DFT (PBEsol) predicts that ordered Mg0.6Zn0.4Se in No. 119 (+2% uniaxial strain along [110]) has an energy relative to the unstrained structure of 0.994 meV per atom and a σ (uniaxial, tension positive) of 0.670 GPa. PBEsol on HSE06 bands with spin–orbit coupling gives wurtzite ZnS in No. 186 a hole mobility within the (001) plane at 300 K of 41.68 cm² V⁻¹ s⁻¹, a mobility of holes in the c direction at 300 K of 28.50 cm² V⁻¹ s⁻¹, a hole mobility along the stress direction at 300 K of 41.68 cm² V⁻¹ s⁻¹ and a μp (⊥ stress, avg., 300 K) of 35.09 cm² V⁻¹ s⁻¹. As measured, ZnS (cubic, F-43m) has a hole mobility of 0.001 m²/(V s) (298 K). As measured, ZnS (phase not stated) has a hole mobility of 10 cm²/(V s) (single crystal, 300 K). HISS predicts that rock salt NbC in No. 225 has a calculated Eg of 0.00 eV. In experiments on it, the band gap is 0 eV (a metal, no gap). HSE06 hybrid DFT predicts that YCu2P2 in No. 164 (remark: doubtful: it includes the strain energy of another functional's geometry) has a ΔEf of -0.80 eV/atom.